First-principles data

PET-OMAD-S (machine-learned potential) run on AuBr (I41/amd) finished: volume = 27.7 Å3/atom; vs observed: volume = 27.85 Å³/atom (diffraction)
PET-MAD-S 1.6 (machine-learned potential) run on trigonal BeZnSe₂ (No. 156), -1.5% uniaxial strain along [0001] finished: volume = 19.8 Å3/atom
SevenNet-l3i5 (machine-learned potential) run on tetragonal AlGa₂PAs₂ (No. 119) finished: volume = 22.6 Å3/atom
DFT (LDA) run on tetragonal Ag₂CuIn (No. 123) finished: volume = 15.8 Å3/atom
HSE12s+SOC run on tetragonal VPt (No. 123), +2% biaxial strain in the (001) plane finished: volume = 14.1 Å3/atom; vs observed: unstrained VPt (P4/mmm): volume = 14.08 Å³/atom (diffraction)
DFT (LDA) run on tetragonal MgCu₂SnS₄ (No. 111) finished: volume = 19.7 Å3/atom
rVV10 run on monoclinic Sn₂SeS (No. 6) finished: volume = 27.2 Å3/atom
TM run on monoclinic MoP₄ (No. 15) finished: volume = 15.9 Å3/atom
DFT-PBEsol run on orthorhombic Ti₆HfNb₂In₃ (No. 65), -1.2% biaxial strain in the (001) plane finished: volume = 17.9 Å3/atom
PET-OMAD-S (machine-learned potential) run on chalcopyrite-type CuPN₂ finished: volume = 9.4 Å3/atom
r²SCAN+D3(BJ) run on monoclinic Y₂In₂Se₅S (No. 8) finished: volume = 28.1 Å3/atom
DFT-PBEsol run on hexagonal ReRh₃ (No. 194) finished: volume = 13.7 Å3/atom
EAM (force field) run on rhombohedral Ta₂PtCu₃ (No. 166) finished: volume = 14.0 Å3/atom
r²SCAN+rVV10 run on trigonal Zr₂Se₃Te (No. 156) finished: volume = 27.0 Å3/atom
SOGGA11-X run on rhombohedral KIrS₂ (No. 160), +1.5% uniaxial strain along [0001] finished: volume = 20.5 Å3/atom
PET-OMat-S (machine-learned potential) run on rhombohedral Ca₃La₂ (No. 166), at 2 GPa finished: volume = 36.8 Å3/atom
MS-B86bl run on tetragonal NaKSeO₄ (No. 82) finished: volume = 22.2 Å3/atom
DFT-HSE06 run on PtNi3O6 (R3), +1% biaxial strain in the (0001) plane finished: volume = 9.8 Å3/atom
rVV10 run on CaThBr6 (C2/m) finished: volume = 35.4 Å3/atom
DFT-PBEsol run on Hf2RuN3 (Immm) finished: volume = 10.9 Å3/atom
r²SCAN+SOC run on tetragonal W₄Rh (No. 87) finished: volume = 15.6 Å3/atom
DFT-r2SCAN run on trigonal InGa₃P₄ (No. 156), -2.4% biaxial strain in the (10-10) plane finished: volume = 20.9 Å3/atom
PBEsol+D3 run on cubic Cs₂SrCdCl₆ (No. 225), -1.6% biaxial strain in the (110) plane finished: volume = 30.4 Å3/atom
optPBE-vdW run on monoclinic Mg₄BeCdTe₆ (No. 8) finished: volume = 32.7 Å3/atom